| Formula | Symmetry | Case | experiment | Theory | Remark | Result |
|---|---|---|---|---|---|---|
| AuI3Tl | P21/c | - | - | HSE06 | - | calculated energy gap 0.61 eV |
| Al3Cu2 | P-3m1 | (01-12) face | - | r2SCAN | - | work function φ 4.59 eV |
| CuKS3Zr | Cmcm | - | - | r²SCAN+rVV10 | - | atomic volume 21.1 Å3/atom |
| H6MnN2S | Imm2 | - | - | r²SCAN+rVV10 | - | largest atomic magnetic moment 4.02 Bohr magnetons; saturation magnetization 0.00 T; lowest energy among non-FM spin configurations, referenced to FM -73 meV per magnetic atom |
| Co2Sc2Ti | I4/mmm | - | - | PBEsol | the magnetic order is undecided | largest atomic magnetic moment 0.46 Bohr magnetons; saturation magnetization 0.00 T; absolute DOS spin polarization at EF 0.0 %; lowest energy among non-FM spin configurations, referenced to FM -3 meV per magnetic atom |
| Ag2Se | Fd-3m | - | Ag2Se (P212121): volume 19.80 Å³/atom (diffraction) | r2SCAN | - | atomic volume 61.0 Å3/atom |
| CsF3Ru | P4/mmm | - | - | r2SCAN | - | density 5.36 g cm⁻³; energy relative to competing phases 358 meV atom⁻¹; crystal binding energy relative to isolated atoms 3.92 eV atom⁻¹ |
| F2MnNa2O4S | C2/c | - | - | r2SCAN | - | atomic volume 12.3 Å3/atom |
| GaLiSn | F-43m | - | - | PBE | - | net magnetization 0.00 μB per atom |
| Dy2GeTe | R-3m | - | - | PBE | 4f moments left out | net magnetization 0.00 μB per atom |
| Lu3Rh4Ge4 | Immm | - | - | r2SCAN | - | density 10.73 g cm⁻³; energy relative to competing phases 50 meV atom⁻¹; crystal binding energy relative to isolated atoms 5.51 eV atom⁻¹; N(EF) 0.44 per eV per atom |
| CoFe3P2 | Pmc21 | - | - | PBE | - | net magnetization 0.65 μB per atom |
| Ge3HS5Cl | P1 | - | - | HSE06 | - | calculated energy gap 4.06 eV |
| InPd | P213 | - | InPd (Pm-3m): formation enthalpy -122.8 kJ/mol (powder, 320 K, liquid-tin solution calorimetry) | r2SCAN | - | heat of formation -0.57 eV atom⁻¹ |
| Na2O8Sb2Ti | C2/m | - | - | r²SCAN+rVV10 | - | shear modulus μ 36 GPa; elastic modulus 95 GPa |
| CuKTe | P63/mmc | - | - | HSE06 | - | calculated energy gap 1.67 eV |